First-principles data

[r2SCAN] LaZn4Ga2 [Cmmm], at 20 GPa: cell parameter a = 3.996 Å, b = 13.41 Å, lattice constant c = 3.970 Å, density ρ = 8.428 g/cm3, mean NN distance = 2.496 Å, minimum first-shell distance around La = 3.056 Å
[HSE06] Pb4CdSe5 [Immm]: cell parameter a = 4.271 Å, b = 6.130 Å, lattice constant c = 21.46 Å, density ρ = 7.898 g/cm3, mean NN distance = 2.963 Å
[r2SCAN+D3(BJ)] C4Cl3CoO4Si [R3]: cell parameter a = 9.807 Å, lattice constant c = 8.797 Å, density ρ = 2.076 g/cm3, mean NN distance = 1.469 Å
[PBEsol] LiHfIrGe [F-43m]: cell parameter a = 6.185 Å, density ρ = 12.64 g/cm3, mean NN distance = 2.678 Å
[PBEsol] anti-NiAs-type rhodium monoboride: cell parameter a = 3.356 Å, lattice constant c = 4.087 Å, density ρ = 9.472 g/cm3, mean NN distance = 2.117 Å; vs measured: a = 3.309, c = 4.224 Å (hexagonal)
[r2SCAN] In5GaP3Sb3 [P3m1], +2.4% axial strain in the [0001] direction: cell parameter a = 4.331 Å, lattice constant c = 21.94 Å, density ρ = 5.136 g/cm3, mean NN distance = 2.599 Å, minimum first-shell distance around Ga = 2.391 Å, longest Ga bond length in the first coordination shell = 2.668 Å
[r2SCAN+D3(BJ)] C2H9N11O8 [C2/c], at 1.5 GPa: cell parameter a = 11.38 Å, b = 8.053 Å, density ρ = 2.052 g/cm3, mean NN distance = 1.142 Å, minimum first-shell distance around C = 1.310 Å, longest C bond length in the first coordination shell = 1.368 Å; vs measured: C2H9N11O8 (C2/c): a = 11.892, b = 8.131, c = 13.038 Å (295 K, X-ray diffraction, on the paper's own axes)
[PBEsol] U4Ir4TlIn [P4/m], under biaxial strain of +0.75% in the (001) plane: cell parameter a = 7.709 Å, lattice constant c = 3.399 Å, density ρ = 16.77 g/cm3, mean NN distance = 2.808 Å, minimum first-shell distance around In = 2.975 Å, longest In bond length in the first coordination shell = 3.399 Å
[r2SCAN] CuInSeS [Cc]: cell parameter a = 8.007 Å, b = 8.009 Å, lattice constant c = 6.958 Å, density ρ = 5.265 g/cm3, mean NN distance = 2.380 Å
[r2SCAN] Ni12AlP3 [P4/mmm], pressure: 3 GPa: cell parameter a = 3.457 Å, lattice constant c = 13.83 Å, density ρ = 8.280 g/cm3, mean NN distance = 2.397 Å, minimum first-shell distance around P = 2.355 Å, longest P bond length in the first coordination shell = 2.496 Å
[PBEsol] AlB5N6 [P3m1], pressure: 9 GPa: cell parameter a = 2.615 Å, lattice constant c = 13.05 Å, density ρ = 3.546 g/cm3, mean NN distance = 1.564 Å, minimum first-shell distance around B = 1.515 Å, longest B bond length in the first coordination shell = 1.599 Å
[PBEsol] Mo2Co5Rh [Amm2], under biaxial strain of +2% in the (010) plane: cell parameter a = 4.164 Å, b = 5.080 Å, lattice constant c = 9.004 Å, density ρ = 10.28 g/cm3, mean NN distance = 2.503 Å, minimum first-shell distance around Mo = 2.494 Å
[r2SCAN] Ti2Nb2MoNi [P4mm]: cell parameter a = 3.147 Å, lattice constant c = 9.583 Å, density ρ = 7.633 g/cm3, mean NN distance = 2.694 Å, minimum first-shell distance around Nb = 2.683 Å, longest Nb bond length in the first coordination shell = 3.362 Å
[r2SCAN] Cs2AgCuBr6 [I4/mmm], under biaxial strain of +1% in the (001) plane: cell parameter a = 7.576 Å, lattice constant c = 11.34 Å, density ρ = 4.677 g/cm3, mean NN distance = 2.712 Å, minimum first-shell distance around Cs = 3.801 Å, longest Cs bond length in the first coordination shell = 3.911 Å
[PBEsol] Cr2AgSe4 [Fd-3m], FM configuration: cell parameter a = 10.51 Å, density ρ = 6.043 g/cm3, mean NN distance = 2.498 Å
[r2SCAN] SrMg2Ir4Si4 [I-42m], pressure: 5 GPa: cell parameter a = 6.905 Å, lattice constant c = 8.009 Å, density ρ = 8.850 g/cm3, mean NN distance = 2.434 Å, minimum first-shell distance around Mg = 2.792 Å, longest Mg bond length in the first coordination shell = 2.903 Å
[r2SCAN] Ta2NbMo3 [I4/mmm], under biaxial strain of -2.25% in the (001) plane: cell parameter a = 4.446 Å, lattice constant c = 19.70 Å, density ρ = 12.66 g/cm3, mean NN distance = 2.761 Å, minimum first-shell distance around Nb = 2.762 Å, longest Nb bond length in the first coordination shell = 2.765 Å
[r2SCAN+D3(BJ)] C12H12S4 [P2_1/c], pressure: 0.5 GPa: cell parameter a = 6.197 Å, b = 13.79 Å, lattice constant c = 12.74 Å, density ρ = 1.740 g/cm3, mean NN distance = 1.238 Å, minimum first-shell distance around C = 1.089 Å
[rev-vdW-DF2] MnTe2 [R-3m]: cell parameter a = 3.766 Å, lattice constant c = 37.07 Å, density ρ = 6.786 g/cm3, mean NN distance = 2.664 Å, minimum first-shell distance around Mn = 2.660 Å, longest Mn bond length in the first coordination shell = 2.672 Å; vs measured: MnTe2 (Pa-3): density 6.15 g/cm³ (from lattice constant)
[r2SCAN] VRh [P4/mmm]: cell parameter a = 2.719 Å, lattice constant c = 3.624 Å, density ρ = 9.534 g/cm3, mean NN distance = 2.642 Å, minimum first-shell distance around V = 2.642 Å, longest V bond length in the first coordination shell = 2.719 Å; vs measured: a = 2.749, c = 3.595 Å (diffraction)
[r2SCAN] LaNiAl [P-62m], under biaxial strain of +2.4% in the (0001) plane: cell parameter a = 7.288 Å, lattice constant c = 3.988 Å, density ρ = 6.097 g/cm3, mean NN distance = 2.772 Å, minimum first-shell distance around La = 2.950 Å, longest La bond length in the first coordination shell = 3.766 Å
[r2SCAN] Hf6C [P-31m]: cell parameter a = 5.596 Å, lattice constant c = 5.202 Å, density ρ = 12.74 g/cm3, mean NN distance = 2.258 Å
[PBEsol] PbB2Se4 [I422]: cell parameter a = 7.413 Å, lattice constant c = 5.470 Å, density ρ = 6.019 g/cm3, mean NN distance = 2.221 Å
[r2SCAN] In5C3N [P6_3mc]: cell parameter a = 3.708 Å, lattice constant c = 25.34 Å, density ρ = 6.872 g/cm3, mean NN distance = 2.197 Å, minimum first-shell distance around In = 2.137 Å, longest In bond length in the first coordination shell = 2.473 Å
[PBEsol] Fe6InSb [P4/mmm], +1.2% biaxial strain in the (001) plane: cell parameter a = 3.785 Å, lattice constant c = 7.375 Å, density ρ = 8.983 g/cm3, mean NN distance = 2.640 Å, minimum first-shell distance around Fe = 2.638 Å, longest Fe bond length in the first coordination shell = 2.677 Å
[HSE06] SnPb4S2Te3 [I4mm], -1.6% biaxial strain in the (001) plane: cell parameter a = 4.385 Å, lattice constant c = 31.76 Å, density ρ = 7.582 g/cm3, mean NN distance = 2.956 Å, minimum first-shell distance around Te = 3.079 Å, longest Te bond length in the first coordination shell = 3.684 Å
[r2SCAN] Ba2Pt3CuSn4 [P-4m2], +1.5% uniaxial strain along [001]: cell parameter a = 4.726 Å, lattice constant c = 10.84 Å, density ρ = 9.593 g/cm3, mean NN distance = 2.882 Å, minimum first-shell distance around Sn = 2.698 Å, longest Sn bond length in the first coordination shell = 2.755 Å
[r2SCAN] Sc3S4 [C2/m], under biaxial strain of -2.25% in the (010) plane: cell parameter a = 11.95 Å, b = 3.725 Å, lattice constant c = 6.264 Å, density ρ = 3.195 g/cm3, mean NN distance = 2.527 Å, minimum first-shell distance around Sc = 2.501 Å
[HSE06] In3Ga2P4As [I-4m2], pressure: 6 GPa: cell parameter a = 3.965 Å, lattice constant c = 28.34 Å, density ρ = 5.088 g/cm3, mean NN distance = 2.407 Å, minimum first-shell distance around As = 2.535 Å, longest As bond length in the first coordination shell = 2.535 Å
[HSE06] Ag2HgSiS3Te [Cm], +2% biaxial strain in the (010) plane: cell parameter a = 8.410 Å, b = 7.875 Å, lattice constant c = 7.291 Å, density ρ = 5.528 g/cm3, mean NN distance = 2.362 Å, minimum first-shell distance around Si = 2.136 Å
[r2SCAN] Zr5BSn3 [P6_3/mcm], -1% axial strain in the [1-100] direction: cell parameter a = 8.494 Å, lattice constant c = 5.843 Å, density ρ = 7.441 g/cm3, mean NN distance = 2.716 Å, minimum first-shell distance around Sn = 2.941 Å, longest Sn bond length in the first coordination shell = 3.712 Å
[r2SCAN+D3(BJ)] C18H10S4 [P-1], pressure: 8 GPa: cell parameter a = 6.310 Å, b = 6.767 Å, lattice constant c = 7.677 Å, density ρ = 2.024 g/cm3, mean NN distance = 1.232 Å, minimum first-shell distance around S = 1.638 Å